Simulation summary

| compound | symmetry | system | expt. | theory | result |
|---|---|---|---|---|---|
| CaH₁₂O₆Br₂ | P321, No. 150 | - | a = 8.164, c = 4.016 Å (diffraction), density = 2.3 g/cm³ (298 K) | PBEsol | lattice parameter a 8.002 Å; lattice parameter c 3.921 Å; density ρ 2.353 g cm⁻³; mean distance to the closest neighbouring atom 1.183 Å; distance from calcium to the closest atom in its first coordination shell 2.424 Å; longest Ca–neighbour distance in the first coordination sphere 2.561 Å |
| YGaAl₂O₆ | R32, No. 155 | R32 atomic arrangement with 100% mixed pairs | - | PBE | lattice parameter a 5.167 Å; lattice parameter c 27.56 Å; density ρ 4.826 g cm⁻³; mean distance to the closest neighbouring atom 1.957 Å |
| B2 AgCd | - | - | a = 3.33 Å (β', CsCl type, 298 K) | PBE | lattice parameter a 3.390 Å; density ρ 9.391 g cm⁻³; mean distance to the closest neighbouring atom 2.936 Å |
| In₂SbCl | P6̄m2, No. 187 | - | - | rev-vdW-DF2 | lattice parameter a 3.785 Å; lattice parameter c 20.58 Å; density ρ 5.031 g cm⁻³; mean distance to the closest neighbouring atom 2.842 Å |
| RbZnNiF₆ | Imma, No. 74 | - | - | PBE+U | lattice parameter a 7.241 Å; b-axis length 7.456 Å; lattice parameter c 10.31 Å |
| ZrTiV2O8 | C222 | -1% uniaxial strain along [100] | - | PBEsol | lattice parameter a 5.302 Å; b-axis length 9.787 Å; lattice parameter c 5.390 Å; density ρ 4.381 g cm⁻³; mean distance to the closest neighbouring atom 1.914 Å; distance from vanadium to the closest atom in its first coordination shell 1.906 Å |
| GaAlBi₂ | P3m1, No. 156 | biaxial ε∥ = +2%, (0001) plane | - | PBEsol | lattice parameter a 4.560 Å; lattice parameter c 7.284 Å; density ρ 6.516 g cm⁻³; mean distance to the closest neighbouring atom 2.763 Å; distance from bismuth to the closest atom in its first coordination shell 2.755 Å; longest Bi–neighbour distance in the first coordination sphere 2.776 Å |
| RuNiCo₂ | P4/mmm, No. 123 | under 6 GPa | - | PBE | lattice parameter a 2.948 Å; lattice parameter c 5.314 Å; density ρ 9.983 g cm⁻³; mean distance to the closest neighbouring atom 2.446 Å; mean distance d_avg of the 14 nearest atoms from the Co site 2.635 Å |